Simulation summary

Ta2Nb2As5P3 (P1); DFT (PBEsol); volume 16.9 Å³/atom
strontium lead oxide Sr3PbO4 (Amm2), +3% (100) biaxial strain; DFT (r2SCAN); energy difference ΔE with respect to the unstrained lattice 14.64 meV atom⁻¹; average in-plane stress (σ_xx + σ_yy)/2 (tensile > 0) 4.116 GPa
Sc2InN3 (Immm), +1% uniaxial strain along [100]; DFT (PBEsol); volume 11.7 Å³/atom
Ce-Cu-Al compound CeCuAl3 (Fmm2); hybrid DFT (HSE06); calculated VBM–CBM gap 0.00 eV [observed: CeCuAl3 (tetragonal BaNiSn3 type, I4mm): band gap 0 eV (metallic, no gap)]
CdAlNO (Pmc21); DFT (r2SCAN); static dielectric constant ε_0 9.7
Mn6InGaC2 (Fm-3m); HISS; total magnetic moment per atom 2.40 μ_B/atom
nickel germanide Ni3Ge (P63/mmc); r2SCAN-L; average DOS within approximately ±0.2 eV of the Fermi level 0.711 states/eV per atom
fluorite-type SrCl2 (Fm-3m), uniaxial strain ∥ [110]: -2.4%; HSE06+D3; calculated VBM–CBM gap 6.65 eV [observed: unstrained SrCl2 (Fm-3m): band gap 7.5 eV (Cl K and L2)]
scandium aluminum oxide ScAlO3 (Pmn21); DFT (PBEsol); static dielectric constant ε_0 8.2
strontium tin oxide Sr6SnO8 (Fm-3m); hybrid DFT (HSE06); calculated E_g^dir 4.047 eV
zinc hafnium nitride ZnHfN2 (R-3m); DFT (r2SCAN); orientationally averaged effective hole mass (harmonic average) 0.500 m0
ZnYSn2 (I4/mmm); MS-PBEl (remark: doubtful: it includes the strain energy of another functional's geometry); ΔE_f -0.48 eV per atom
scandium nitride Sc2N (R-3m); DFT (r2SCAN); lowest zone-center optical phonon frequency (negative if imaginary) 214.3 cm⁻¹; e-ph resistivity at 300 K (I ∥ ab) 24.71 micro-ohm cm; phonon resistivity ρ_ph parallel to c at T = 300 K 96.71 micro-ohm cm; λ_e-ph 0.390; average distance an electron travels between collisions at 300 K 4.338 nm
tantalum niobium silicide Ta2NbSi2 (P4/mbm); PBEsol+DMFT; largest long-lived d-shell local moment in the paramagnetic state 0.089 μB; largest instantaneous d-shell magnetic moment 1.716 μB; quasi-particle mass in units of the bare band mass 1.047
Al2In2NP2As (Pm); DFT (r2SCAN); volume 20.6 Å³/atom
Li2ZnSnSeTe3 (Cm); MACE-MPA-0 (machine-learned potential); lowest zone-center optical phonon frequency (negative if imaginary) 49.21 cm⁻¹
barium copper gold oxide Ba2CuAuO4 (P4/mmm), -1% (100) biaxial strain; DFT (r2SCAN); volume 16.6 Å³/atom
Ir-Pt-Ni compound Ir2PtNi (I-4m2); HSEsol (remark: without LO-TO splitting); maximum zone-center phonon frequency (no LO-TO splitting) 244 cm⁻¹
Mg3Sn2ZnO6 (Pm); r2SCAN+rVV10; volume 12.6 Å³/atom
1T-HfSe2, uniaxial strain ∥ [0001]: -0.5%; SCAN+rVV10; energy difference ΔE with respect to the unstrained lattice 0.134 meV atom⁻¹; uniaxial normal stress (compression negative) -0.185 GPa
Hf2V4CN5 (P3m1); DFT (PBEsol) (remark: without LO-TO splitting); maximum zone-center phonon frequency (no LO-TO splitting) 672 cm⁻¹
cesium gold phosphide Cs3Au3P2 (R-3m), under uniaxial strain of +2.25% in the [11-20] direction, other dimensions fixed; DFT (r2SCAN); energy difference ΔE with respect to the unstrained lattice 1.375 meV atom⁻¹; uniaxial normal stress (compression negative) 0.582 GPa
PbSi2Ge3 (Imm2); DFT (PBEsol); bulk elastic modulus 63 GPa
Y4Sn3Ge (Cm); MACE-MPA-0 (machine-learned potential); volume 26.6 Å³/atom
Nb-Ni compound Nb2Ni (I4/mcm), +2.4% (100) biaxial strain; DFT (r2SCAN); unit-cell parameter c 4.973 Å; ρ_calc 8.502 g/cc; mean NN distance 2.576 Å; minimum first-shell distance around Ni 2.487 Å; maximum first-shell Ni–neighbour separation r_max 2.672 Å; lattice strain perpendicular to the (100) planes -2.542 %
CaAg2In (P4/mmm); hybrid DFT (HSE06); ΔE_f -0.20 eV per atom
barium silver gold antimonide Ba4Ag3AuSb4 (C2); DFT (r2SCAN); volume 31.9 Å³/atom
Mg-Zr-In compound Mg2Zr3In3 (C222); DFT (r2SCAN); ρ_calc 6.165 g/cc; mean NN distance 2.978 Å; unit-cell parameter a 6.092 Å; lattice parameter b 9.816 Å; unit-cell parameter c 6.007 Å; average distance from Zr to its 12 nearest neighbors 3.177 Å
In2Al4N5P (P3m1); DFT (LDA); volume 13.2 Å³/atom
Rh3Pt (Cmmm); hybrid DFT (HSE06) (remark: doubtful: it includes the strain energy of another functional's geometry); ΔE_f 0.00 eV per atom
Y2Mn2FeCoGe4 (C222); DFT (PBEsol); ΔE_f -0.57 eV per atom
VTe2 (P-3m1); rVV10; volume 26.6 Å³/atom [observed: VTe2 (C2/m): volume 24.47 Å³/atom (diffraction)]